Within r²SCAN, InV5O8 in C2/m is found to have a B0 of 43 GPa. Sc9Ba17Li9KSi18 in Pmm2, No. 25 was studied in r²SCAN+rVV10, where its B0 equals 37 GPa. Al2Mg2NaSbTe4 in C2, No. 5 was studied in r²SCAN+rVV10, where its B0 equals 38 GPa. KGaSiTe4 in P4/nbm was studied in r²SCAN+rVV10, where its B0 equals 16 GPa. Within r²SCAN, Cu3Sn in Pm-3m is found to have a B0 of 126 GPa. As measured, Cu3Sn (Pmmn) has a bulk modulus of 113.8 GPa (ultrasonic pulse-echo). Within r²SCAN, Zr8NiAs4Te8 in R-3m, No. 166 is found to have a B0 of 59 GPa. AlPt2Mg in P4/mmm, No. 123 was studied in r²SCAN, where its B0 equals 175 GPa. lanthanum trifluoride (LaF3) in P63/mmc, No. 194 was studied in r²SCAN+D4, where its B0 equals 107 GPa. Experimentally, LaF3 (phase not stated) has a bulk modulus of 160.5 GPa (high-pressure phase).